Computed values

[PBEsol+SOC] Mg2VO4 (C2/m): net magnetic moment μ = 0.14 μB per atom
[DFT (r2SCAN)] Ru2GeSi (Fm-3m): enthalpy of formation = -0.41 eV per atom
[DFT (r2SCAN)] delafossite CuTaN2 (R-3m), with the lattice vectors of NaTaN2 (remark: doubtful): electron band mass = 0.83 m_0
[DFT (PBEsol)] TaV (P4/mmm), superlattice with 3/3 periodicity: room-temperature resistivity = 27.7 micro-ohm cm
[vdW-DF-cx] TiNbGaAl (Pmmm): volume = 15.8 Å³ per atom
[r2SCAN+SOC] Mg3ZrTi2Pd6 (Immm) (remark: doubtful: it includes the strain energy of another functional's geometry): enthalpy of formation = -0.64 eV per atom
[DD-RSH-CAM] Al4CO4 (Cmc21), +2.25% uniaxial strain along [001], other dimensions held: theoretical lowest direct band-gap energy E_dir = 6.612 eV
[DFT (r2SCAN)] ordered In0.5Ga2.5N2As (P1): theoretical band gap = 0.00 eV
[HLE17] MgCd2BeSe4 (Pm): harmonic mean of the directional hole effective masses = 0.550 m_0
[DFT (PBEsol)] AgGaPH (P3m1): softest optical mode frequency at q = 0 (negative if unstable) = -56.17 cm⁻¹
[EV93] ordered Ca2AuAs0.5P0.5 (P2/m): theoretical band gap = 0.36 eV
[DSH] YTeF (P6_3mc), with the lattice vectors of YSeF: theoretical lowest direct band-gap energy E_dir = 2.805 eV
[rev-vdW-DF2] WPd2 (Immm): N(E) within ~0.2 eV of E_F = 0.576 states/eV per atom, ⟨v_F⟩ = 4.936 10⁵ m/s
[hybrid DFT (HSE06)] TiW2C2 (Immm): volume = 11.6 Å³ per atom
[PET-MAD-S 1.6 (machine-learned potential)] Al5P3BiSb (R3m), shear strain of +5.4% between the [1-100] and [0001] directions (remark: without LO-TO splitting): top zone-centre optical mode = 448 cm⁻¹
[PET-MAD-S 1.6 (machine-learned potential)] CdCN2 (R-3m): volume = 13.2 Å³ per atom; vs observed: volume = 13.10 Å³/atom (diffraction)
[hybrid DFT (HSE06)] α-Sn, +1% biaxial strain in (110), no Poisson relaxation: strain energy E_s = 2.302 meV atom⁻¹, average in-plane stress (tensile positive) = 1.025 GPa
[MS-PBEl] NbTa2MoB4 (Amm2): enthalpy of formation = -0.72 eV per atom
[r2SCAN+SOC] CaPdAl (P4/nmm): volume = 21.4 Å³ per atom
[vdW-DF] Cu2ZnGeSe3Te (Cm): N(E) within ~0.2 eV of E_F = 0.043 states/eV per atom
[DFT (r2SCAN)] 4H-SiC (P6_3mc), +1% biaxial strain in (10-10), no Poisson relaxation: mean nearest-neighbour distance = 1.891 Å, minimum first-shell coordination distance d_min of C = 1.890 Å, maximum distance from C to its first-shell neighbors = 1.911 Å
[DFT (r2SCAN)] InSn (P-6m2): N(E) within ~0.2 eV of E_F = 0.523 states/eV per atom, ⟨v_F⟩ = 12.53 10⁵ m/s, direction-averaged Drude plasma frequency = 10.12 eV, intraband plasma energy for polarisation parallel to the basal plane = 10.20 eV, unscreened plasma frequency along c = 9.964 eV, bulk resistivity × MFP, directional mean = 7.078 10⁻¹⁶ Ω m²
[PBEsol+DMFT] Fe3PtCo2 (Cmmm): highest long-lived on-site d-electron moment in the paramagnetic (PM) phase = 2.067 μB, largest instantaneous d-shell magnetic moment = 2.511 μB
[MS-B86bl] Pb4ZnS3Se2 (R3m): electron band mass = 0.26 m_0